Ta2Nb2AsP3 (space group Pmm2) by PET-MAD-S 1.6 (machine-learned potential) => incompressibility 169 GPa
YScTaNbO8 (space group P2) by SevenNet-0 (machine-learned potential) => incompressibility 137 GPa
Hf6ZrTiC2N6 (space group Pm) by PET-MAD-S 1.6 (machine-learned potential) => incompressibility 221 GPa
Ga3Al3P2As4 (space group P3m1) by GFN1-xTB (tight binding) => incompressibility 63 GPa
Cu2GaBSe4 (space group I-4) by PBEsol => incompressibility 84 GPa
Zn2Ge2As3P (space group C2) by SevenNet-l3i5 (machine-learned potential) => incompressibility 66 GPa
Ge3Sn3N8 (space group C2) by MACE-MPA-0 (machine-learned potential) => incompressibility 145 GPa
Pt6AgAu5 (space group I4mm) by EAM (force field) => incompressibility 189 GPa
In5GaP3As3 (space group P31m) by PET-OMat-S (machine-learned potential) => incompressibility 54 GPa
InGaSSe (space group R3m) by LDA => incompressibility 33 GPa
Sr2CaAsBr3 (space group P4/mmm) by PBEsol => incompressibility 34 GPa
Ga2Al2AsP3 (space group Fmm2) by GFN1-xTB (tight binding) => incompressibility 62 GPa
GaAlAsSb (space group Cm) by PBE => incompressibility 54 GPa
LiCuAg6O4 (space group I222) by MACE-MPA-0 (machine-learned potential) => incompressibility 76 GPa
LiTlGe (space group P6_3mc) by PBEsol => incompressibility 43 GPa
galena (PbS) (space group Fm-3m) by WC => incompressibility 59 GPa; vs measured: bulk modulus = 58.6 GPa (galena, single crystal, 298 K, adiabatic)
BaPbZr2O6 (space group Pmm2) by PBE => incompressibility 127 GPa
Ti3IrSi4 (space group Pm) by PET-MAD-S 1.6 (machine-learned potential) => incompressibility 146 GPa
CoNiFe14N4 (space group I4/mmm) by PET-OMat-S (machine-learned potential) => incompressibility 140 GPa
ZrGeSi4N8 (space group P1) by GFN1-xTB (tight binding) => incompressibility 159 GPa
Cr2TaNbO8 (space group C222) by MACE-MPA-0 (machine-learned potential) => incompressibility 173 GPa; vs measured: Cr2TaNbO8 (alloy, P42/mnm): bulk modulus = 175 GPa (impulse excitation)
CoNiAl2 (space group Pmma) by MEAM (force field) => incompressibility 161 GPa
Li4Ga4SiGe3 (space group P-43m) by PBEsol => incompressibility 57 GPa
Ti3CN2 (space group P-3m1) by PBEsol => incompressibility 288 GPa